Calculated properties

compound & symmetry & system & theory & volume [Å³/atom] & experimental value \\
\hline
rhombohedral Fe$_2$MgLi$_2$O$_5$ & R$\bar{3}$m & - & r²SCAN+U & 10 & - \\
monoclinic NiAl$_3$O$_8$H$_4$ & P2$_1$ & - & r²SCAN+U & 7 & - \\
ZrN & P63/mmc & no spin & DFT (r2SCAN) & 12 & ZrN (Fm-3m): volume 11.99 Å³/atom (diffraction) \\
orthorhombic GaCo$_3$Zr$_3$Si$_2$ & Pnma & - & DFT (r2SCAN) & 15 & - \\
triclinic W$_2$NiO$_6$ & P1 & - & r²SCAN+U & 12 & - \\
HfSbPS6 & #182 & - & r²SCAN+rVV10 & 24 & - \\
tetragonal Al$_5$Rh$_3$Fe$_2$ & P4/mmm & - & DFT (r2SCAN) & 13 & - \\
ZnSnSiO5 & P-1 & - & r²SCAN+rVV10 & 11 & - \\